compound	space group	system	functional	result	measured
Ca2BeN2	I4/mmm	-	DFT (PBEsol)	stiffness matrix element C33 228.5 GPa; stiffness matrix element C44 18.50 GPa; Poisson's ratio (Voigt–Reuss–Hill average) 0.300; polycrystalline longitudinal sound velocity 7.379 km s⁻¹; aggregate shear-wave velocity V_S 3.944 km s⁻¹; elastic Debye temperature θ_D 541.8 K	-
trigonal CN2NbTi2	P3m1	-	DFT (PBEsol)	stiffness matrix element C33 515.2 GPa; stiffness matrix element C44 223.9 GPa; direction-averaged Drude plasma frequency 6.305 eV; intraband plasma frequency ω_p (E ∥ ab) 6.326 eV; bare c-axis plasma frequency ω_p,c 6.263 eV; ρ_0λ averaged over transport directions 8.264 10⁻¹⁶ Ω m²	-
wurtzite ZnO	P63mc	+2.25% uniaxial strain along [0001]	DFT (PBEsol)	stiffness matrix element C33 234.2 GPa; stiffness matrix element C44 34.95 GPa; E_strained − E_unstrained 2.378 meV per atom; σ (uniaxial, tension positive) 3.447 GPa; Poisson's ratio (Voigt–Reuss–Hill average) 0.368; polycrystalline longitudinal sound velocity 5.870 km s⁻¹	unstrained ZnO (hexagonal (6mm), P63mc): C44 42.5 GPa (single crystal); unstrained ZnO (wurtzite, P63mc): Poisson's ratio 0.357 (single crystal, 293 K, Hill average from single-crystal constants, ultrasonic pulse); unstrained ZnO (zincite, P63mc): C33 218 GPa (single crystal, 298 K), longitudinal speed of sound 6.4 km/s
rhombohedral MgSe2Zn	R-3m	+1% (0001) biaxial strain	DFT (PBEsol)	stiffness matrix element C33 126.9 GPa; stiffness matrix element C44 27.69 GPa; E_strained − E_unstrained 1.560 meV per atom; average in-plane stress (σ_xx + σ_yy)/2 (tensile > 0) 1.400 GPa; Poisson's ratio (Voigt–Reuss–Hill average) 0.336; polycrystalline longitudinal sound velocity 4.419 km s⁻¹	-
cristobalite-type GeO2	P4_12_12	-	DFT (PBEsol)	stiffness matrix element C33 39.67 GPa; stiffness matrix element C44 43.51 GPa; polycrystalline longitudinal sound velocity 3.635 km s⁻¹; aggregate shear-wave velocity V_S 2.470 km s⁻¹; elastic Debye temperature θ_D 326.2 K	GeO2 (amorphous): Debye temperature 307 K (from elastic constants, sound velocities); GeO2 (rutile, P42/mnm): longitudinal speed of sound 8.56 km/s (298 K), transverse speed of sound 4.902 km/s (293 K, Hill average of single-crystal elastic constants, ultrasonic pulse)
rhombohedral MgO2Zn	R-3m	-	DFT (PBEsol)	stiffness matrix element C33 318.4 GPa; stiffness matrix element C44 69.15 GPa; Poisson's ratio (Voigt–Reuss–Hill average) 0.289; polycrystalline longitudinal sound velocity 7.339 km s⁻¹; aggregate shear-wave velocity V_S 3.995 km s⁻¹; elastic Debye temperature θ_D 625.8 K	-
beta-cristobalite SiO2	I-42d	+2.25% biaxial strain in the (001) plane	DFT (PBEsol)	stiffness matrix element C33 75.55 GPa; stiffness matrix element C44 18.27 GPa; E_strained − E_unstrained 1.669 meV per atom; average in-plane stress (σ_xx + σ_yy)/2 (tensile > 0) 0.899 GPa; Poisson's ratio (Voigt–Reuss–Hill average) 0.050; polycrystalline longitudinal sound velocity 5.302 km s⁻¹	unstrained SiO2 (amorphous): Poisson's ratio 0.17 (glass); unstrained SiO2 (quartz, P3121): longitudinal speed of sound 5900 m/s
trigonal Al3CuNi	P3m1	-	DFT (PBEsol)	stiffness matrix element C33 294.2 GPa; stiffness matrix element C44 87.04 GPa; direction-averaged Drude plasma frequency 5.679 eV; intraband plasma frequency ω_p (E ∥ ab) 5.976 eV; bare c-axis plasma frequency ω_p,c 5.034 eV; ρ_0λ averaged over transport directions 14.32 10⁻¹⁶ Ω m²	-
hexagonal HfN4Nb3	P-6m2	-	DFT (r2SCAN)	stiffness matrix element C33 651.0 GPa; stiffness matrix element C44 171.3 GPa; Poisson's ratio (Voigt–Reuss–Hill average) 0.243; polycrystalline longitudinal sound velocity 7.683 km s⁻¹; aggregate shear-wave velocity V_S 4.479 km s⁻¹; elastic Debye temperature θ_D 667.7 K	-
NbC	P63/mmc	on the lattice of NbN	DFT (r2SCAN)	stiffness matrix element C33 653.9 GPa; stiffness matrix element C44 66.71 GPa; direction-averaged Drude plasma frequency 5.750 eV; intraband plasma frequency ω_p (E ∥ ab) 5.094 eV; bare c-axis plasma frequency ω_p,c 6.877 eV; ρ_0λ averaged over transport directions 7.705 10⁻¹⁶ Ω m²	-
tetragonal BIn2P3	I-4m2	-	DFT (PBE)	stiffness matrix element C33 147.3 GPa; stiffness matrix element C44 47.31 GPa; Poisson's ratio (Voigt–Reuss–Hill average) 0.283; estimated Vickers hardness (empirical correlation) 6.047 GPa; polycrystalline longitudinal sound velocity 5.449 km s⁻¹; aggregate shear-wave velocity V_S 2.998 km s⁻¹	-
tetragonal AlN2Sc	P4/nmm	+1.6% (001) biaxial strain	DFT (PBEsol)	stiffness matrix element C33 461.8 GPa; stiffness matrix element C44 190.9 GPa; E_strained − E_unstrained 6.040 meV per atom; average in-plane stress (σ_xx + σ_yy)/2 (tensile > 0) 6.076 GPa; Poisson's ratio (Voigt–Reuss–Hill average) 0.188; polycrystalline longitudinal sound velocity 10.06 km s⁻¹	-
wurtzite CdSe	-	-	DFT (PBEsol)	stiffness matrix element C33 82.32 GPa; stiffness matrix element C44 12.77 GPa; Poisson's ratio (Voigt–Reuss–Hill average) 0.369; polycrystalline longitudinal sound velocity 3.570 km s⁻¹; aggregate shear-wave velocity V_S 1.624 km s⁻¹; elastic Debye temperature θ_D 179.0 K	C33 83.6 GPa (hexagonal), C44 13.4 GPa, Poisson's ratio 0.37, longitudinal speed of sound 3.86 km/s (single crystal, 300 K, piezoelectrically active mode), transverse speed of sound 1540 m/s (hexagonal, class 6mm, piezoelectrically stiffened shear mode v4D), Debye temperature 181 K
trigonal Al2AuCu	P3m1	-	DFT (PBEsol)	stiffness matrix element C33 221.1 GPa; stiffness matrix element C44 34.98 GPa; direction-averaged Drude plasma frequency 6.811 eV; intraband plasma frequency ω_p (E ∥ ab) 6.858 eV; bare c-axis plasma frequency ω_p,c 6.714 eV; ρ_0λ averaged over transport directions 10.65 10⁻¹⁶ Ω m²	-
tetragonal C4Nb2TaV	I-4m2	-	DFT (PBEsol)	stiffness matrix element C33 704.5 GPa; stiffness matrix element C44 176.7 GPa; Poisson's ratio (Voigt–Reuss–Hill average) 0.228; polycrystalline longitudinal sound velocity 8.152 km s⁻¹; aggregate shear-wave velocity V_S 4.841 km s⁻¹; elastic Debye temperature θ_D 728.5 K	-
MgCdS2	P3m1	-	DFT (PBEsol)	stiffness matrix element C33 86.79 GPa; stiffness matrix element C44 15.83 GPa; Poisson's ratio (Voigt–Reuss–Hill average) 0.368; polycrystalline longitudinal sound velocity 4.845 km s⁻¹; aggregate shear-wave velocity V_S 2.214 km s⁻¹; elastic Debye temperature θ_D 258.7 K	-